Calculated properties

Y substituting for Pt in WPt2 [Immm] (1 in 18) was studied in r2SCAN meta-GGA, where its lattice constant a equals 2.770 Å, its lattice parameter b equals 3.999 Å, its lattice constant c equals 8.411 Å, its average nearest-neighbor distance at the 12-coordinate dopant site equals 2.849 Å and its volume change per atom equals 2.403 %. The (010) surface of InAl2As3 [Cc] (12.3 Å film) was studied in r²SCAN+D4, where its calculated E_gap equals 1.45 eV. A neutral Ga monovacancy (v_{Ga}) (next to 6 Ga, 3 Hf and 3 V) in trigonal HfV3Ga2N2 [P3m1] (cell size N_atoms = 32) was studied in DFT (PBEsol), where its average DOS within approximately ±0.4 eV of the Fermi level equals 0.736 states/eV per atom. ZrMn6GaGe5 [P-6m2] was studied in r2SCAN meta-GGA, where its average DOS within approximately ±0.4 eV of the Fermi level equals 0.440 states/eV per atom, its spin polarisation in the vicinity of the Fermi level equals -15.43 % and its maximum local spin moment equals 2.495 Bohr magnetons. Within N12, a Zr atom occupying a vanadium lattice site (Zr_{V}) in cubic Rb2VMnF6 [Fm-3m] (1 out of 4) is found to have a M_tot per cell of 9 Bohr magnetons and a maximum local spin moment of 4.328 Bohr magnetons. Within DFT (PBEsol), PtNiGa [C2/m] is found to have a B_0 of 210 GPa. Within r²SCAN+D4, the (100) surface of GaAl4As5 [I-4m2] (8.0 Å film) is found to have a calculated lowest direct band-gap energy E_dir of 2.011 eV. Within DFT (PBEsol), neutral F in an interstitial position (F_{i}) in hexagonal Rb2KAs [P6_3/mmc] (32-atom supercell, elemental reference states) is found to have a defect formation energy of -4.46 eV. A Se atom occupying a Te lattice site (Se_{Te}) in orthorhombic Sc5Si2Te [Fmmm] (1 out of 4) was studied in r2SCAN meta-GGA, where its lattice constant a equals 10.08 Å, its lattice parameter b equals 10.08 Å, its lattice constant c equals 12.87 Å, its average nearest-neighbor distance at the 10-coordinate dopant site equals 3.025 Å and its volume change per atom equals -1.415 %. Within HSE06+D3(BJ), a Sc atom occupying a Ga lattice site (Sc_{Ga}) in hexagonal gallium(II) sulfide (1 out of 16) is found to have a calculated widest band gap in the vicinity of the Fermi level of 2.144 eV and a calculated E_LUMO − E_HOMO of 2.144 eV. When undoped GaS (beta, hexagonal layered, P63/mmc) is measured, the band gap is 2.62 eV (single crystal, 10 K, optical transmission). A (10-10) slab of trigonal Pt2Ag [P-3m1] (11.9 Å thick layer) was studied in HSE06 hybrid DFT (remark: doubtful: it includes the strain energy of another functional's geometry), where its surface energy equals 1.59 J m⁻². Within MACE-MPA-0 (machine-learned potential), monoclinic calcium metaniobate (CaNb2O6) [C2/m] is found to have a lowest Γ-point phonon frequency excluding acoustic modes (imaginary reported as negative) of 123.8 cm-1. Within HSEsol, a (110) slab of tetragonal Y5Ag [P4/mmm] (10.0 Å thick layer) is found to have a calculated E_gap of 0.00 eV. The (100) surface of Hf2TiN [Immm] (11.3 Å film) was studied in vdW-DF-cx, where its work function φ equals 3.11 eV. tetragonal CuAuAl2Se4 [I-4] was studied in PET-OMAD-S (machine-learned potential), where its maximum zone-centre vibrational frequency of the computational cell equals 354.1 cm-1. Within DFT (PBEsol), a neutral Zn self-interstitial (Zn_{i}) in trigonal MgZn3S2Se2 [P3m1] (cell size N_atoms = 64) (remark: doubtful) is found to have a M_tot per cell of 0.220 Bohr magnetons and a maximum local spin moment of 0.065 Bohr magnetons. Within HSE12s, a 2D sheet of orthorhombic diphosphorus trisulfide (P2S3) [Pmn2_1] (2 layers thick) is found to have a VBM depth below vacuum of 6.78 eV. Within HSE06 hybrid DFT, a (100) slab of orthorhombic In3P2As [Pmn2_1] (8.4 Å thick layer) is found to have an electron affinity χ of 3.75 eV. monoclinic AgBi2S3F [P2_1/m] was studied in r²SCAN+D4 (remark: doubtful), where its hole effective mass m_h* harmonically averaged over directions equals 0.684 m0. Within DFT (PBEsol), a neutral P monovacancy (V_{P}) (site 1 of 5) in trigonal Ga3Al3P5Sb [P3m1] (cell size N_atoms = 36) is found to have an average DOS within approximately ±0.4 eV of the Fermi level of 0.173 states/eV per atom. A S atom occupying an O lattice site (S_{O}) (6-fold site) in trigonal BaSr2MgSi2O8 [P-3m1] (1 out of 24) was studied in HSE06 hybrid DFT, where its lattice constant a equals 5.637 Å, its lattice constant c equals 7.045 Å, its average distance from the impurity site to its closest neighbour equals 2.080 Å and its volume change per atom equals 4.125 %. A neutral Se monovacancy (V_{Se}) (site 1 of 3) in monoclinic Cd5S2Se3 [Cm] (cell size N_atoms = 30) was studied in DD-r²SCANH, where its calculated widest band gap in the vicinity of the Fermi level equals 1.930 eV and its calculated E_LUMO − E_HOMO equals 1.930 eV. A Pb atom occupying a Sb lattice site (Pb_{Sb}) (site 2 of 2) in trigonal AuSb4Te7 [P-3m1] (1 out of 12) was studied in PET-MAD-S 1.6 (machine-learned potential) (remark: doubtful: it includes the strain energy of another functional's geometry), where its ΔE_sub equals -0.55 eV. Within HSE06 hybrid DFT, a (010) slab of orthorhombic TiTaMo4 [Cmmm] (4.8 Å thick layer) (remark: doubtful) is found to have an average DOS within approximately ±0.2 eV of the Fermi level of 1.276 states/eV per atom. Within PBEsol+DMFT, a Nb atom occupying a Hf lattice site (Nb_{Hf}) (site 1 of 2) in monoclinic Hf2WTiO8 [Pm] (1 out of 4) is found to have a largest local d moment surviving at long times in the paramagnet of 0.304 Bohr magnetons and a largest instantaneous d-electron local moment of 1.358 Bohr magnetons. The (100) surface of Mg2CdZnSe4 [I-42m] (14.8 Å film) was studied in DFT (PBEsol), where its calculated E_gap equals 0.60 eV. Within DFT (PBEsol), cubic VMn2As [Fm-3m] is found to have an average DOS within approximately ±0.2 eV of the Fermi level of 0.430 states/eV per atom, a Fermi-surface average of v_F of 2.098 10⁵ m/s, a Hill shear modulus of 105.5 GPa, a VRH-averaged elastic modulus E of 279.3 GPa, an elastic tensor component C11 of 424.5 GPa and an elastic tensor component C12 of 183.2 GPa. Within r2SCAN meta-GGA, neutral antisite Sr on the Ca sublattice (Sr_{Ca}) (next to 3 Ca, 1 Sr and 12 Zn) in trigonal SrCa3Zn8 [P3m1] (cell size N_atoms = 36) is found to have an average outward displacement of the defect's nearest neighbors of 0.043 Å and a largest displacement magnitude among host-lattice atoms of 0.087 Å. Within PBE0@PBE, neutral antisite Te on the Se sublattice (Te_{Se}) (next to 3 Sb) in a sheet of BiSbTe2Se (cell size N_atoms = 20) (remark: doubtful) is found to have a VBM depth below vacuum of 5.71 eV. Within r2SCAN meta-GGA, a (110) slab of tetragonal VWPd4 [P4/mmm] (3.9 Å thick layer) is found to have a mean NN distance of 2.542 Å, a distance between the top and bottom atomic planes of the slab of 1.958 Å and a closest atom–atom distance of 2.464 Å. monoclinic Mg2Zn2SnHg3Te8 [C2] was studied in DFT (PBEsol), where its average distance d_avg from Hg to the 4 nearest atoms equals 2.829 Å and its average distance d_avg from Sn to the 4 nearest atoms equals 3.027 Å. Within PET-OMat-S (machine-learned potential), a Ta atom occupying a Mo lattice site (Ta_{Mo}) (site 1 of 2) in tetragonal Nb4WMo3 [P4/mmm] (1 out of 12) is found to have a ΔE_sub of 0.21 eV.